## KB2F7 (space group Pca21), start: r²SCAN
GW (G0W0 from r2SCAN) results
calculated energy band gap: 14.08 eV

## ZnBe2O3 (space group Imm2)
r2SCANh results
calculated energy band gap: 4.94 eV

## TmBi2O4Br (space group P4/mmm)
HSE results
remark: 4f levels left out
calculated energy band gap: 2.30 eV

## thiogallate-type cadmium aluminum sulfide
DD-RSH-CAM with spin-orbit coupling results
calculated energy band gap: 4.72 eV
experimental value: band gap 3.82 eV (single crystal, 295 K, transmittance and reflectance)

## Bi2MnGaO6 (space group P1)
r2SCAN+U+rVV10 results
calculated energy band gap: 1.09 eV

## elpasolite Rb2NaScF6
r2SCAN0 results
calculated energy band gap: 10.76 eV

## Li4Mn4NiAs4 (space group Cm)
r²SCAN results
calculated energy band gap: 0.19 eV

## LiScS2 (space group I41/amd)
r2SCANh results
calculated energy band gap: 2.27 eV

## RbBi2IF6 (space group Cmmm)
DD-r2SCANH with spin-orbit coupling results
calculated energy band gap: 4.74 eV

## CsFeSe2 (space group C2/c)
r2SCAN+rVV10 results
calculated energy band gap: 1.14 eV

## SrMnRhO6 (space group P312)
r2SCAN+U results
calculated energy band gap: 0.51 eV

## RbLuO2 (space group R-3m)
G0W0 with spin-orbit coupling results
calculated energy band gap: 5.60 eV